Task: estimate the DFT-PBEsol result for the (110) facet of zirconium titanium nitride (Zr2Ti2N3) (space group C2/m) (9.0 Å film).
Answer: DOS within ~0.2 eV of EF 0.578 states/eV per atom

Q: What does SevenNet-0 (machine-learned potential) give for SrPO3F (space group P2_1/c) (remark: without LO-TO splitting)?
A: The maximum zone-center phonon frequency (no LO-TO splitting) is 1139 1/cm.
Experiment gives it a highest zone-centre phonon of 1192 cm⁻¹ (powder, ATR infrared spectroscopy).

Task: estimate the DFT-PBEsol result for carbon at the nitrogen position (next to 2 Mg and 4 Zr) in magnesium zirconium nitride (MgZr4N5) (space group I4/m) (1 in 15).
Answer: energy of substitution 2.53 eV

Task: estimate the DFT-r2SCAN result for the (11-20) facet of vanadium molybdenum carbide (VMo2C2) (space group R-3m) (7.4 Å film).
Answer: DOS within ~0.2 eV of EF 0.684 states/eV per atom

Task: estimate the DFT-HSE06 result for the (010) facet of cesium gold cadmium oxide (Cs2AuCdO) (space group P2_1/m) (7.3 Å film).
Answer: work function 2.40 eV

Task: estimate the DFT-r2SCAN result for the (001) surface of Cu2InSn (space group Pmmn) (14.2 Å film).
Answer: surface energy σ 0.90 J/m^2

Task: estimate the DFT-PBEsol result for Te substituting for Ge in thortveitite-type Sc2Ge2O7 (space group C2/m) (1 in 6).
Answer: energy of substitution 3.46 eV

Task: estimate the vdW-DF-cx result for Li3Ag6Au2 (space group C2/m) (remark: doubtful: it includes the strain energy of another functional's geometry).
Answer: ΔHf -0.19 eV/atom

Task: estimate the PET-MAD-S 1.6+D3(BJ) (machine-learned potential) result for francium tin arsenide (FrSnAs) (space group P6_3mc).
Answer: bulk modulus B 29 GPa

Q: What does DFT-HSE06 give for the (100) facet of hafnium niobium titanium carbide (Hf2Nb3TiC6) (space group C2/m) (4.8 Å film)?
A: The DOS within ~0.2 eV of EF is 0.269 states/eV per atom.

Q: What does r²SCAN+D3(BJ) give for Hf4ZrSe6Te4 (space group P3m1)?
A: The unit cell dimension a is 3.841 angstrom and the c-axis lattice parameter is 32.29 angstrom.

Q: What does DFT-PBEsol give for platinum boride (Pt5B2) (space group C2/c)?
A: The DOS within ~0.4 eV of EF is 0.371 states/eV per atom, the Hill-averaged shear modulus GH is 37.21 GPa, the E_VRH is 106.4 GPa, the Hill-averaged Poisson ratio is 0.430, the longitudinal sound velocity vl (polycrystalline) is 4.119 km/s and the transverse sound velocity vt of the polycrystalline aggregate is 1.441 km/s.